DFT results

Q: What does r²SCAN give for pyrite-type PdN2(1 0 0)?
A: The surface energy σ is 0.46 J/m².

Q: What does r²SCAN give for Co2Mn5(1 1 1) (space group C2/m)?
A: The work function Φ is 4.01 eV.

Task: estimate the r2SCAN+U result for VAlO3 (space group P-1).
Answer: compression modulus 189 GPa

Task: estimate the r²SCAN result for In2Ni3Se2 (space group R-3m).
Answer: ρ 7.77 g/cm³, decomposition energy (negative if stable) 27 meV atom⁻¹ and DOS at E_F 0.51 per eV per atom

Q: What does r²SCAN give for the (-112) surface of Sc5O7 (space group P-1)?
A: The surface energy σ is 1.08 J/m².

Q: What does r²SCAN give for hexagonal Laves phase Co2Mg?
A: The ρ is 5.97 g/cm³, the decomposition energy (negative if stable) is 24 meV atom⁻¹, the E_coh is 3.70 eV atom⁻¹ and the DOS at E_F is 0.78 per eV per atom.

Q: What does PBEsol give for Mo2Ni3Ge (space group P63/mmc)?
A: The ρ is 9.97 g/cm³, the decomposition energy (negative if stable) is -4 meV atom⁻¹ and the DOS at E_F is 1.09 per eV per atom.

Task: estimate the derived from r2SCAN and from the RPA on formation and cohesion (on r2SCAN's orbitals) result for ordered Zr0.5Ti1.5As (space group I4mm).
Answer: absolute deviation of the functional's formation energy E_f from the RPA value 0.058 eV atom⁻¹

Task: estimate the the RPA on the spins' coupling (on r2SCAN+U's orbitals) result for CoC2PO4NH6 (space group P-1) (remark: too small to rank the orders).
Answer: RPA energy difference ΔE = E(AFM) − E(FM) -4 meV per magnetic atom

Q: What does r²SCAN give for In2MoO4(TeO3)2 (space group P21/c)?
A: The elastic shear modulus is 27 GPa and the Young's modulus (Y) is 67 GPa.

Q: What does r²SCAN give for LuB2C (space group Pbam)?
A: The volume is 10.1 A^3/atom.

Task: estimate the r²SCAN result for K2WCl6 (space group I4/mmm) (along: 0 0 1).
Answer: ideal tensile strength 4.48 GPa and strain at ultimate tensile strength (UTS) 84 %

Task: estimate the HSE06 result for V3NbO8 (space group Cm).
Answer: calculated bandgap 1.64 eV

Q: What does r²SCAN give for Fe5B2 (space group Cmmm)?
A: The ρ is 7.34 g/cm³, the decomposition energy (negative if stable) is 21 meV atom⁻¹, the E_coh is 5.29 eV atom⁻¹ and the DOS at E_F is 0.35 per eV per atom.

Task: estimate the r²SCAN result for CrCa3N3 (space group Cmcm).
Answer: magnetic moment 0.00 Bohr magnetons per atom

Q: What does r2SCAN+D4 give for MoBr2Cl2 (space group P2/c)?
A: The ρ is 3.86 g/cm³ and the decomposition energy (negative if stable) is 6 meV atom⁻¹.

Task: estimate the r²SCAN result for Mn3Mo3B8 (space group Pmm2).
Answer: ρ 7.21 g/cm³, decomposition energy (negative if stable) 26 meV atom⁻¹, E_coh 5.88 eV atom⁻¹ and DOS at E_F 0.34 per eV per atom

Task: estimate the r²SCAN result for Li2Si (space group R-3m).
Answer: compression modulus 34 GPa

Q: What does r²SCAN give for the (111) surface of Zr4Zn2O (space group Pbam)?
A: The work function Φ is 3.52 eV.

Q: What does r²SCAN give for GaAcO3 (space group R-3c)?
A: The enthalpy of formation is -2.96 eV atom⁻¹.

Q: What does r2SCAN+U give for Mn7P6O24 (space group P-1)?
A: The volume is 11.6 A^3/atom.

Q: What does r²SCAN give for Sn2In2CuAgS8 (space group Imm2)?
A: The compression modulus is 74 GPa.

Task: estimate the r²SCAN result for SrCa4(PO4)3F (space group P63).
Answer: ρ 3.43 g/cm³, decomposition energy (negative if stable) 4 meV atom⁻¹ and E_coh 5.89 eV atom⁻¹

Q: What does r²SCAN give for Pd3Se8 (space group R-3)?
A: The ρ is 6.67 g/cm³, the decomposition energy (negative if stable) is 32 meV atom⁻¹, the E_coh is 3.19 eV atom⁻¹ and the DOS at E_F is 0.58 per eV per atom.

Q: What does r²SCAN give for ScTe(10-11) (space group P6_3/mmc)?
A: The surface energy σ is 0.65 J/m².

Q: What does r2SCAN+U give for V3BO6 (space group Pnma)?
A: The magnetic moment is 0.60 Bohr magnetons per atom.

Q: What does r²SCAN give for C4H4N8 (space group P2_1/c)?
A: The volume is 10.9 A^3/atom.
Measurements on it find a volume of 10.52 Å³/atom (293 K, diffraction).

Task: estimate the r²SCAN result for Al3FeY2 (space group R-3m).
Answer: max. atomic moment 2.82 μ_B, spontaneous magnetization 0.26 T, absolute DOS spin polarization at E_F 3 % and ferromagnetic stabilization energy relative to the lowest competing magnetic order 4 meV per magnetic atom

Task: estimate the r2SCANh result for Ta3O8 (space group Pmma).
Answer: max. atomic moment 0.22 μ_B, spontaneous magnetization 0.08 T and ferromagnetic stabilization energy relative to the lowest competing magnetic order 2 meV per magnetic atom

Task: estimate the r²SCAN result for NiCo2S4 (space group C2/m).
Answer: enthalpy of formation -0.47 eV atom⁻¹

Task: estimate the PBEsol+DMFT at 600 K with a fixed double counting, paramagnetic result for V6W5Ir (space group Immm).
Answer: DMFT spectral gap in the paramagnetic state 0.0 eV, m*/m_band (DMFT) 1.10, Sommerfeld coefficient γ per formula unit from DMFT 14.5 mJ/(mol K²), largest equal-time local moment along one axis in DMFT 1.78 μ_B and maximum persistent local magnetic moment along one axis in the paramagnetic state (DMFT) 0.10 μ_B

Task: estimate the r2SCAN+U result for V3Si2O8 (space group Pc).
Answer: max. atomic moment 1.94 μ_B, spontaneous magnetization 0.00 T and ferromagnetic stabilization energy relative to the lowest competing magnetic order -93 meV per magnetic atom